compound; space group; system; theory; remark; result; measured
ScB3O6; Ibam; -; r2SCAN+rVV10; -; cell volume per atom 8.8 Å³/atom; -
Cu1 Se1 Sr2; P3m1; -; r2SCAN; -; formation energy from the elements -1.17 eV per atom; -
Y2AlGe2; P4/mbm; -; r2SCAN; -; formation energy from the elements -0.80 eV per atom; -
Cd1 Rb1 Sc1 Se3; Cmcm; -; PBEsol, of the electrons alone, at long wavelengths; -; "refr. index 2.571; birefringence magnitude 0.590"; -
MoSeS (molybdenum sulfide selenide); P63mc; -; DD-r2SCANH with spin-orbit coupling; -; difference between the lowest direct and fundamental band gaps (E_dir − E_g) in DD-r2SCANH 1.03 eV; -
L21 Co2MnSn; -; -; r2SCAN; -; formation energy from the elements -0.13 eV per atom; formation enthalpy = -62.5 kJ/mol, or -0.162 eV per atom (give or take 0.029, at 298 K, by direct synthesis calorimetry)
Al1 Ga1 Li2 Si2; P-4m2; -; HSE06; -; computed E_gap 0.51 eV; -
Nb2 O5 Sr2; P4/mmm; -; r2SCAN; -; magnetic moment 0.00 Bohr magnetons per atom; -
LuWSe2Br3; P-3; -; r2SCAN+rVV10; -; cell volume per atom 27.1 Å³/atom; -
rhombohedral perovskite lanthanum aluminate; -; -; r2SCAN+rVV10; -; "highest Γ-point phonon frequency without LO–TO splitting 777 cm⁻¹; wavenumber of the most intense Raman band in the 120–400 cm⁻¹ region 143 cm⁻¹; Raman scattering efficiency of the strongest peak in the 120–400 cm⁻¹ range 126.7 10⁻⁹ per cm and steradian; total Raman efficiency S_tot in the 120–400 cm⁻¹ window without LO lines 132.3 10⁻⁹ per cm and steradian; area of the most intense Raman band in the 120–400 cm⁻¹ range as a percentage of the full-spectrum area 93 %"; -
B2 La1 N2 Th1; Amm2; -; r2SCAN; -; formation energy from the elements -1.29 eV per atom; -
NaB2PO6; P43; -; r2SCAN; -; cell volume per atom 9.9 Å³/atom; -
huntite-type YAB; -; -; r2SCAN, static, by perturbation theory; -; "powder-averaged static SHG coefficient 1.27 pm/V; largest static nonlinear optical coefficient d for parallel polarisations 1.84 pm/V"; -
S1 Se3 Sn1 Sr2; Ama2; -; a fit to the RPA's screening (on r2SCAN's bands); -; screening parameter μ 1.20 Å⁻¹; -
CdAl2S4 (cadmium thioaluminate); I-42m; -; r2SCAN; -; computed minimum direct energy gap 3.18 eV; CdAl2S4 (tetragonal, I-4): band gap = 4.2 eV (approximate)
Al1 Ba2 Ge1 Si2; P-6m2; -; PBEsol; -; "logarithmic average phonon frequency ω_log 13.1 meV; London magnetic penetration depth of the defect-free crystal 68 nm; ξ_0 (clean limit) 66 nm; spread of SC gap Δ(k) over the FS 58 %; λ⟨ω²⟩ 261 meV²"; -
Mg1 Sn2 Y2; P4/mbm; -; PBE; -; magnetic moment 0.00 Bohr magnetons per atom; -
defect chalcopyrite zinc aluminum telluride; -; carriers: electrons; a calculation of masses (PBEsol's bands fitted to HSE06's, with spin-orbit coupling); -; "smallest principal electron effective mass (HSE06) 0.29 m0; m_e* (HSE06, heaviest direction) 0.54 m0; m*_DOS,e (HSE06) 0.43 m0; assured electron DOS mass m_de calculated with the HSE06 hybrid functional 0.42 m0; HSE06 Fermi surface complexity factor for electrons 1.0; assured HSE06 conduction-band complexity factor 1.0"; -
LuMgF5; C2/c; -; r2SCAN; -; cell volume per atom 13.6 Å³/atom; -
Sr3Pd3CdAs4; Pmmm; -; r2SCAN, from the optical spectrum; -; Drude plasma frequency 3.50 eV; -
Co4 Li1 P4 Sr1; P4/mmm; -; r2SCAN; the magnetic order is undecided; magnetic moment 0.12 Bohr magnetons per atom; -
Ag1 I3; P-6m2; -; r2SCAN; -; "mass density 5.16 g/cm³; atomisation energy per atom 1.74 eV per atom"; -
S2 Sm1 Tl1; R-3m; -; r2SCAN+rVV10; -; cell volume per atom 26.9 Å³/atom; -
Cu2 K1 Nb1 S4; Ama2; temperature: 300; Boltzmann equation in r2SCAN; -; mean relative phonon linewidth at 300 K (r2SCAN) 9.1 %; -